When V$_3$B$_4$ [Immm] is calculated with HISS, the mean atomic volume is 8.2 Å3/atom. In experiments on it, the volume is 8.52 Å³/atom (diffraction).

We ran DFT-HSE06 on Ta$_6$C$_5$ [C2/m] (under biaxial strain of +2% in the (001) plane, other dimensions fixed) and found that its theoretical bandgap is 0.00 eV.

When Rb$_2$Au$_2$SeS [Amm2] is calculated with DFT-HSE06, the mean atomic volume is 33.1 Å3/atom.

When HgMg$_3$Se$_3$Te [P3m1] is calculated with AM05, the electron effective mass is 0.10 m_e.

When LaAu$_2$Ge$_2$ [I4/mmm] is calculated with DFT-PBEsol, the mean atomic volume is 20.4 Å3/atom.

We ran MS-B86bl on Hf$_2$GaBi$_3$ [P$\bar{4}$m2] and found that its E$_f$ is -0.22 eV per atom.

When Sc$_4$Zr$_2$Bi$_2$ON [I4/mmm] is calculated with DFT-PBEsol, the D$_{calc}$ is 7.555 g/cc, the mean distance to the closest neighbouring atom is 2.382 angstrom, the a-axis length is 6.161 angstrom, the c-axis length is 9.383 angstrom and the average Bi-site bond length (12 nearest neighbors) is 3.161 angstrom.

We ran DFT-r2SCAN on MgCdO2 [R3m] (at 2 GPa) and found that its lowest zone-centre optic mode frequency (negative when imaginary) is 83.67 cm⁻¹.

We ran DD-RSH-CAM on ordered Cs$_{0.5}$Rb$_{0.5}$S [Pmc2$_1$] and found that its theoretical bandgap is 4.10 eV.

When Ti$_4$GaSi [I422] is calculated with DFT-PBEsol, the elastic tensor component C$_{33}$ is 275.0 GPa, the elastic tensor component C$_{44}$ is 107.5 GPa, the direction-averaged ω$_p$ is 3.448 eV, the ab-plane unscreened plasma frequency is 2.936 eV, the c-axis Drude plasma frequency is 4.293 eV and the orientation-averaged ρλ product is 12.46 10⁻¹⁶ Ω m².

When Ca2YS3 [P-3m1] (-1.5% uniaxial strain along [0001]) is calculated with DFT-PBEsol (remark: without LO-TO splitting), the highest-frequency Γ mode without LO–TO splitting is 309 cm⁻¹.

When TiIrCu [I4mm] (in the TiNiCu lattice) is calculated with r2SCAN-L, the density of states N(E) averaged over approximately E$_F$ ± 0.2 eV is 0.289 states/eV per atom and the average v$_F$ is 2.948 10⁵ m/s.

We ran DFT-PBEsol on Hf$_2$Ti$_2$Al$_3$ [P6/mmm] and found that its mean atomic volume is 17.2 Å3/atom.

We ran DFT-HSE06 on Cu2InAlS4 [I-42m] (-3% uniaxial strain along [001]) and found that its mean atomic volume is 19.8 Å3/atom.

When triclinic Pt3STeSe4 [No. 1] is calculated with HSE06+D3(BJ) (remark: doubtful: it relaxed to a cell whose proportions differ from the given one's by over 8%), the mean atomic volume is 19.4 Å3/atom.

We ran DFT-r2SCAN on YSc2InN [P4/mmm] (+1.5% uniaxial strain along [110], other dimensions held) and found that its mean distance to the closest neighbouring atom is 2.473 angstrom, its minimum distance from N to its nearest neighbors is 2.268 angstrom and its longest N bond length in the first coordination shell is 2.375 angstrom.

We ran WC on Sc$_6$As$_2$PSe$_3$ [C2/m] and found that its density of states N(E) averaged over approximately E$_F$ ± 0.4 eV is 0.419 states/eV per atom.

When Sr$_2$AsCl [R$\bar{3}$m] is calculated with DFT-PBEsol (remark: without LO-TO splitting), the highest-frequency Γ mode without LO–TO splitting is 165 cm⁻¹.

We ran DFT-HSE06 on Pb2As2STe4 [R3m] and found that its theoretical minimum direct band gap is 0.220 eV.

We ran mBEEF on Ca$_2$La$_2$Ru [P4/mmm] and found that its mean atomic volume is 35.7 Å3/atom.

When Sr6AlFeO2 [Fm-3m] (-0.5% uniaxial strain along [111]) is calculated with MACE-MPA-0 (machine-learned potential), the mean atomic volume is 28.2 Å3/atom.

When Mo3TiC2Sn2 [P3m1] is calculated with DFT-PBEsol, the E$_f$ is -0.29 eV per atom.

When LuAsO4 [I41/a] (on the lattice of LuVO4) is calculated with vdW-DF2, the theoretical minimum direct band gap is 2.922 eV.

When tetragonal CeCo2P2 [No. 139] is calculated with DFT-r2SCAN (remark: doubtful), the total magnetic moment per atom is 0.29 μB/atom.